Computed values

Formula & Space group & System & expt. & Method & Remark & Result \\
\hline
NiPtCo$_2$ & Cmmm & -1.5% uniaxial strain along [001] & - & vdW-DF-C09 & - & computed band gap 0.0 eV \\
ZrTiVN3 & P3m1 & +1.6% uniaxial strain along [1-100] & - & DFT-PBEsol & - & volume 10 Å³ per atom \\
GeHfO$_3$ & Amm2 & at 6 GPa & - & DFT-PBE & - & lattice constant a 3.985 Å; lattice constant b 5.762 Å; lattice constant c 5.953 Å; density 7.267 g/cm³; mean distance to the nearest neighbour 1.960 Å; shortest distance from O to its first shell of neighbours 1.916 Å \\
Al$_3$AsSb$_2$ & P3m1 & +3% shear strain between [0001] and [1-100] & - & PET-MAD-S 1.6+D3(BJ) (machine-learned potential) & without LO-TO splitting & highest zone-center phonon frequency 360 cm⁻¹ \\
Heusler InCo$_2$Fe & Fm$\bar{3}$m & - & - & DFT-PBE & - & mean Fermi velocity 5.053 10⁵ m/s; largest spin moment on one atom 2.818 μB \\
Ca$_3$SrO$_4$ & C2/m & - & - & revTPSS & doubtful: it includes the strain energy of another functional's geometry & formation energy -2.9 eV per atom \\
H₁₂CuSiN₂O₆ & P1̄, triclinic & - & - & SevenNet-0+D3(BJ) (machine-learned potential) & - & lowest optical phonon at the zone centre (negative if imaginary) 112.1 cm⁻¹ \\
GaAuLi$_2$ & F$\bar{4}$3m & - & volume 14.81 Å³/atom (diffraction) & DFT-PBEsol & - & volume 15 Å³ per atom \\
NbW3Se8 & Pmm2 & - & - & rev-vdW-DF2 & - & lattice constant a 3.341 Å; lattice constant b 12.94 Å; lattice constant c 5.786 Å; density 8.469 g/cm³; mean distance to the nearest neighbour 2.553 Å \\
cobalt monosilicide & Pnma & - & CoSi (B20, P213): density 6.5 g/cm³ & DFT-PBE & - & density 6.194 g/cm³; mean distance to the nearest neighbour 2.282 Å; lattice constant a 5.331 Å; lattice constant b 2.919 Å; lattice constant c 5.997 Å; mean distance from the Co site to its 10 nearest neighbours 2.501 Å \\
W2MoSi6 & C2/m & - & - & SevenNet-l3i5 (machine-learned potential) & - & volume 14 Å³ per atom \\
CrLa$_3$O$_6$ & Cmc2$_1$ & - & - & DFT-r2SCAN & - & largest spin moment on one atom 2.730 μB \\
NbBiSn$_2$O$_6$ & P4/mmm & - & - & WC & doubtful: it includes the strain energy of another functional's geometry & formation energy -1.4 eV per atom \\
Co9Ag2Cu & Pm & - & - & PET-OMat-S (machine-learned potential) & - & volume 12 Å³ per atom \\
NaMgHBr2 & P2/m & - & - & DFT-PBEsol & - & computed band gap 3.5 eV \\
CuLiO$_2$ & C2/m & - & - & DFT-PBEsol & - & formation energy -1.2 eV per atom \\